ZrHfGe2O8 (space group Pmm2) | PBE+D3(BJ) | volume 10.7 Å³ per atom
MgO (space group Fm-3m) | GW (G₀W₀@PBE) | theoretical band gap 7.15 eV [lab value: band gap = 7.8 eV]
Nb2ZrHfO8 (space group Pmm2) | r2SCAN+rVV10 (remark: doubtful) | density of states within about 0.4 eV of the Fermi level 0.509 states/eV per atom
CrAuO2 (space group C2/m) | PBEsol+U | net magnetic moment 0.00 μB per atom
Cd2ZnF6 (space group Immm), at 3 GPa | rev-vdW-DF2 | mean electron effective mass 0.38 electron masses
CdZn6Se3Te4 (space group R3m), +3% biaxial strain in the (0001) plane | PET-MAD-S 1.6 (machine-learned potential) | volume 28.0 Å³ per atom
Al2Cu (space group C2/m), +0.5% biaxial strain in the (001) plane | r2SCAN | longest distance from Al to its first shell of neighbours 2.859 Å | strain normal to the (001) plane -0.459 %
ordered MoS0.5Se1.5 (space group Imm2), +2% equibiaxial strain in (010) | r2SCAN+D3(BJ) | hole mass (harmonic mean over directions) 0.757 m_e
Te-I, +1.5% equibiaxial strain in (11-20) | LDA | energy relative to the unstrained cell 3.763 meV/atom | mean in-plane stress, positive in tension 1.211 GPa
AlGa4InN6 (space group P3m1) | PW91 | theoretical band gap 0.95 eV
FeLiS2 (space group C2/m) | PBEsol | density 3.831 g/cm³ | mean distance to the nearest neighbour 2.334 Å | lattice constant a 5.834 Å | lattice constant b 3.383 Å | lattice constant c 5.575 Å | β of the conventional cell 90.11 °
ScLaBr4Cl2 (space group Pm), uniaxial strain ∥ [001]: -1.5% | PBEsol (remark: doubtful) | hole mass (harmonic mean over directions) 1.521 m_e
VNa2O3 (space group Cmc2_1) | PBE (remark: doubtful: it includes the strain energy of another functional's geometry) | formation energy -2.09 eV per atom
MoZrC2 (space group P4/mmm), +2.25% strain along the [001] axis, no transverse cell relaxation | PBEsol | density of states within about 0.2 eV of the Fermi level 0.433 states/eV per atom | mean Fermi velocity 6.151 10⁵ m/s | energy relative to the unstrained cell 10.46 meV/atom | uniaxial stress, positive in tension 12.57 GPa
GaNaSSe, free-standing 2D crystal, fixed InGaSSe cell | PBEsol | mean distance to the nearest neighbour 2.577 Å | height between the outermost atoms 5.783 Å | mean distance from the Na site to its 4 nearest neighbours 2.768 Å
TiCr2S4 (space group C2/m), +2% strain along the [001] axis, no transverse cell relaxation | PBEsol | density of states within about 0.2 eV of the Fermi level 0.512 states/eV per atom | spin polarisation near the Fermi level 29.90 % | largest spin moment on one atom 2.473 μB | energy relative to the unstrained cell 2.833 meV/atom | uniaxial stress, positive in tension 2.781 GPa